| Compound | Space group | Case | experiment | Method | Volume [Å³/atom] |
|---|---|---|---|---|---|
| GaAlNP | P3m1, #156 | biaxial ε$_∥$ = +1.6%, (0001) plane | - | DFT-LDA | 15.3 |
| TiS$_2$ | P$\bar{3}$m1, #164 | - | volume = 19.14 Å³/atom (diffraction) | PBE+D3(BJ) | 18.0 |
| GeSnO4 | Cmmm | - | - | rigid-ion Morse (force field) | 10.6 |
| Cu$_2$SnGeO$_6$ | R3, #146 | - | - | PET-OMat-S (machine-learned potential) | 10.7 |